compound & space group & case & functional & remark & result & experimental value \\
\hline
monoclinic HfSnSe$_2$Te$_2$ & Pm, no. 6 & neutral tin-on-tellurium antisite defect (next to 2 Hf and 1 Sn), supercell of 24 atoms & r²SCAN+D3(BJ) & doubtful: the average over energy may be far from the value at the Fermi level itself, and can even change the other way & D(E) averaged from about 0.4 eV below to about 0.4 eV above E$_F$ 0.187 states/eV per atom & - \\
monoclinic ordered Hf$_{0.5}$Zr$_{0.5}$SnS$_4$ & Pm, no. 6 & isolated sheet, 2 layers thick & PBE+D3(BJ) & - & cleavage energy 0.37 J/m² & - \\
bismuth chloride oxide & - & isolated sheet & DFT-PBEsol & - & IP 7.31 eV & - \\
intermetallic Ni$_2$Cu$_3$ & - & (001)-cut slab, around 12 Å thick, {110} surface in the parent cubic setting, substitutional Au on the outermost Cu sites & vdW-DF-C09 & doubtful & D(E) averaged from about 0.2 eV below to about 0.2 eV above E$_F$ 0.886 states/eV per atom & - \\
monoclinic intermetallic Pt$_2$Au & C2/c, no. 15 & - & DFT (r2SCAN) & - & D(E) averaged from about 0.4 eV below to about 0.4 eV above E$_F$ 1.112 states/eV per atom & - \\
cubic cobalt aluminide & P2$_1$3, no. 198 & - & DFT-PBE & doubtful: the average over energy may be far from the value at the Fermi level itself, and can even change the other way & D(E) averaged from about 0.4 eV below to about 0.4 eV above E$_F$ 0.921 states/eV per atom & - \\
monoclinic Sn$_2$SiGe$_3$ & Cm, no. 8 & (010)-oriented surface, 8.5-Å-thick slab passivated with hydrogen & DFT-PBE & - & surface formation energy with respect to the bulk and H$_2$ molecules 0.342 J/m² & - \\
orthorhombic intermetallic Tl$_3$Zn & Imm2, no. 44 & - & PET-MAD-S 1.6 (machine-learned potential) & - & formation energy from the elements 0.12 eV/atom & - \\
NaCl-type terbium monoselenide & - & (110)-oriented surface, 4.1 Å thin film & DFT-PBEsol & - & net magnetization 2.78 μB/atom & - \\
hexagonal ordered W$_{0.5}$Mo$_{0.5}$S$_2$ & P-6m2, no. 187 & - & DFT-PBE & - & calculated energy gap 0.84 eV & W0.5Mo0.5S2 (alloy, P63/mmc): band gap 1.4 eV (photoluminescence at ambient conditions) \\
monoclinic indium gallium nitride (InGa$_5$N$_6$) & Pm, no. 6 & - & DFT-PBE & - & length of lattice vector a 5.682 Å; lattice parameter b 3.271 Å; cell length c 8.034 Å; mass per unit volume 6.088 g/cm3; average nearest-neighbor distance 1.978 Å; lattice parameter β (conventional cell) 90.06 ° & - \\
AgCu2Al3O6 & C2/m & (100) surface, 19.4 Å film & DFT-PBEsol & - & E$_{surf}$ 2.81 J/m² & - \\
cotunnite-type thorium(IV) sulfide & - & (001)-oriented surface, 4.3 Å thin film & PBE0 & - & IP 7.88 eV & - \\
α-Ga2O3 & R-3c & neutral O vacancy, 40-atom cell & HSE06@PBE & - & calculated widest DOS gap near the Fermi level E$_F$ 2.800 eV; calculated E$_{gap}$ (HOMO-LUMO) 2.800 eV & undoped Ga2O3 (α, corundum, R-3c): band gap 5.1 eV \\
ZB indium(III) phosphide & - & (110)-oriented surface, 22.9 Å thin film & HSE06@PBE & - & EA 3.99 eV & electron affinity 4.38 eV (single crystal, (110) face, photoelectric threshold minus gap) \\
tetragonal titanium ruthenium oxide (TiRuO$_4$) & I4$_1$md, no. 109 & (110)-oriented surface, 6.9 Å thin film & DFT (r2SCAN) & - & D(E) averaged from about 0.2 eV below to about 0.2 eV above E$_F$ 0.741 states/eV per atom & - \\